zinc-blende CdTe [F-43m], -0.5% biaxial strain in the (001) plane by PBEsol -> direction-averaged hole mass mh (harmonic mean) 0.133 m₀, VRH shear modulus G 14.03 GPa, polycrystalline Young's modulus (Hill) 37.91 GPa, ΔE vs. the undeformed cell 0.234 meV/atom, mean in-plane stress (negative in compression) -0.198 GPa; vs expt.: unstrained CdTe (F-43m): shear modulus 14.2 GPa, Young's modulus 37.3 GPa; unstrained CdTe (zincblende, F-43m): hole mass 0.63 m_e (300 K)
Cs2AgSbCl6 double perovskite [Fm-3m], at 2 GPa by MS2 -> direction-averaged hole mass mh (harmonic mean) 0.360 m₀
rhombohedral Al4C3, at 10 gigapascals by r2SCAN -> direction-averaged hole mass mh (harmonic mean) 0.786 m₀
trigonal YGaN2 [P3m1] by LDA (remark: doubtful) -> direction-averaged hole mass mh (harmonic mean) 5.937 m₀
rock-salt CaS, biaxially strained by -0.75% in the (001) plane by PBE -> direction-averaged hole mass mh (harmonic mean) 0.498 m₀, ΔE vs. the undeformed cell 1.152 meV/atom, mean in-plane stress (negative in compression) -1.078 GPa
rhombohedral NaInSe2 [R-3m] by rSCAN -> direction-averaged hole mass mh (harmonic mean) 0.609 m₀
hexagonal La2O3 [P-3m1], -1.2% uniaxial strain along [0001] by PBEsol (remark: doubtful) -> direction-averaged hole mass mh (harmonic mean) 1.798 m₀
zinc-blende BN, biaxially strained by -2% in the (001) plane by RPBE -> direction-averaged hole mass mh (harmonic mean) 0.519 m₀, ΔE vs. the undeformed cell 13.40 meV/atom, mean in-plane stress (negative in compression) -18.49 GPa
defect chalcopyrite CdGa2S4 [I-4] by PBEsol -> direction-averaged hole mass mh (harmonic mean) 0.471 m₀, VRH shear modulus G 22.81 GPa, polycrystalline Young's modulus (Hill) 57.78 GPa, elastic stiffness constant C11 60.14 GPa, elastic stiffness constant C12 27.10 GPa; vs expt.: hole mass 0.59 m_e (single crystal, 10 K, analysis of measured exciton spectra)
zinc-blende GaP [F-43m], -0.75% biaxial strain in the (001) plane by rSCAN -> direction-averaged hole mass mh (harmonic mean) 0.226 m₀, ΔE vs. the undeformed cell 1.128 meV/atom, mean in-plane stress (negative in compression) -1.159 GPa; vs expt.: unstrained GaP (F-43m): hole mass 0.6 m_e (weighted average)
tetragonal ScAlN2 [P-4m2], keeping the GaAlN2 lattice by PBE -> direction-averaged hole mass mh (harmonic mean) 1.716 m₀
tetragonal TiSiC2 [P-4m2], biaxially strained by -1% in the (110) plane by PBE -> direction-averaged hole mass mh (harmonic mean) 1.183 m₀
half-Heusler VCoSn [F-43m] by PBEsol (remark: doubtful) -> direction-averaged hole mass mh (harmonic mean) 1.532 m₀
tetragonal MgHgS2 [P-4m2], +2% equibiaxial strain in (001), other strain components zero by PBE+D3 -> direction-averaged hole mass mh (harmonic mean) 0.377 m₀, ΔE vs. the undeformed cell 7.519 meV/atom, mean in-plane stress (negative in compression) 2.370 GPa
alpha-BeSO4, biaxially strained by +1.2% in the (001) plane by PBEsol (remark: doubtful) -> direction-averaged hole mass mh (harmonic mean) 4.974 m₀
ZnMg2N2 [P-3m1] by r2SCAN (remark: doubtful) -> direction-averaged hole mass mh (harmonic mean) 0.762 m₀
AlN, biaxially strained by -0.75% in the (0001) plane by LDA -> direction-averaged hole mass mh (harmonic mean) 0.693 m₀, ΔE vs. the undeformed cell 1.955 meV/atom, mean in-plane stress (negative in compression) -3.656 GPa
rock-salt SrO [Fm-3m], biaxially strained by +0.5% in the (111) plane by PBEsol -> direction-averaged hole mass mh (harmonic mean) 0.803 m₀, ΔE vs. the undeformed cell 0.420 meV/atom, mean in-plane stress (negative in compression) 0.919 GPa
inverse perovskite K3AuO, biaxially strained by -1% in the (001) plane by PBEsol+D3 (remark: doubtful) -> direction-averaged hole mass mh (harmonic mean) 1.775 m₀
tetragonal Li2CaPbO4 [I-42m] by RPBE (remark: doubtful) -> direction-averaged hole mass mh (harmonic mean) 2.661 m₀
CdZn2S3 [P3m1] by LDA -> direction-averaged hole mass mh (harmonic mean) 0.370 m₀
tetragonal InGa2AlAs4 [P-4m2], keeping the InGa2AlP4 lattice by PBE+D3 -> direction-averaged hole mass mh (harmonic mean) 0.148 m₀
YScInN3 [P3m1] by PBEsol (remark: doubtful) -> direction-averaged hole mass mh (harmonic mean) 0.414 m₀
SrPbMo2O8 [I-4] by LDA -> direction-averaged hole mass mh (harmonic mean) 1.768 m₀, excess enthalpy over a mechanical mixture of I41/a SrMoO4 and I41/a PbMoO4 -0.018 meV/atom, VRH shear modulus G 32.04 GPa, polycrystalline Young's modulus (Hill) 85.49 GPa, maximum zone-centre phonon frequency ω_max of the modelled cell 885.1 cm⁻¹, Poisson's ratio from the Hill-averaged bulk and shear moduli 0.334
cubic AlB3N4 [P-43m] by WC -> direction-averaged hole mass mh (harmonic mean) 0.658 m₀
zinc-blende BeSe [F-43m] by PBE -> direction-averaged hole mass mh (harmonic mean) 0.361 m₀
tetragonal AlBN2 [P-4m2] by MS2 (remark: doubtful) -> direction-averaged hole mass mh (harmonic mean) 0.709 m₀
cubic perovskite CsHgF3, at 2.5 gigapascals by mBJ -> direction-averaged hole mass mh (harmonic mean) 0.940 m₀
tetragonal Bi2O2Se [I4/mmm], biaxially strained by +2.25% in the (001) plane by PBE+D4 (remark: doubtful: the gap is so narrow that the bands may be inverted) -> direction-averaged hole mass mh (harmonic mean) 0.487 m₀; vs expt.: unstrained Bi2O2Se (I4/mmm): hole mass 0.3 m_e (single crystal, transverse, ARPES)
rock-salt KBr [Fm-3m] by PBEsol -> direction-averaged hole mass mh (harmonic mean) 1.266 m₀, VRH shear modulus G 8.17 GPa, polycrystalline Young's modulus (Hill) 20.86 GPa, elastic stiffness constant C11 37.03 GPa, elastic stiffness constant C12 4.81 GPa; vs expt.: shear modulus 7.85 GPa, Young's modulus 26.9 GPa (cubic, single crystal), C11 34.6 GPa (adiabatic), C12 5.6 GPa (rocksalt)
B1 BaS by PBE+D3(BJ) -> direction-averaged hole mass mh (harmonic mean) 0.554 m₀
trigonal Pb3Se2Te [P-3m1] by PBEsol (remark: doubtful) -> direction-averaged hole mass mh (harmonic mean) 0.102 m₀